Calculated properties

According to DFT-r2SCAN, ScBiO3 (space group P21/c) has a mean atomic volume of 14.0 Å^3/atom. Experimentally, ScBiO3 (C2) has a volume of 13.73 Å³/atom (diffraction).

According to DFT-r2SCAN, Ni8Cu3 (space group C2/m) has a mean atomic volume of 10.7 Å^3/atom.

At the DFT-r2SCAN level, Ti2CoIrAs2 (space group P-4m2) shows a mean atomic volume of 15.8 Å^3/atom.

According to DFT-r2SCAN, Ti2Ni2GaBi (space group I-42d) has a mean atomic volume of 16.7 Å^3/atom.

At the DFT-r2SCAN level, CsRbSn4Br10 (space group I422) shows a mean atomic volume of 34.8 Å^3/atom.

At the r2SCAN+D3(BJ) level, Li2IrI2Br4 (space group C2/m) shows a mean atomic volume of 26.8 Å^3/atom.

At the BEEF-vdW level, LaCu3 (space group P63/mmc) shows a mean atomic volume of 19.6 Å^3/atom.

At the DFT-r2SCAN level, Mo2P3As (space group Cm) shows a mean atomic volume of 15.3 Å^3/atom.

According to PET-OMat-S (machine-learned potential), Y2ZrAs3 (space group I4/mmm) has a mean atomic volume of 23.1 Å^3/atom.

According to DFT-PBEsol, PdAg2 (space group Pnma) has a mean atomic volume of 16.1 Å^3/atom.

According to PET-OMAD-S (machine-learned potential), Sn4Ge3C (space group Cm) has a mean atomic volume of 24.8 Å^3/atom.

According to DFT-PBEsol, Rh2CoCu2Al5 (space group Amm2) has a mean atomic volume of 12.7 Å^3/atom.

At the SevenNet-0 (machine-learned potential) level, KRbLiHgF6 (space group F-43m) shows a mean atomic volume of 15.8 Å^3/atom.

At the DFT-PBEsol level, Ba3Se2Po (space group P-3m1) shows a mean atomic volume of 37.9 Å^3/atom.

According to DFT-HSE06, Sc6Zn5Si (space group Cmmm) has a mean atomic volume of 18.5 Å^3/atom.

According to DFT-r2SCAN, MgTi2Ga2 (space group P4/mbm) has a mean atomic volume of 16.8 Å^3/atom.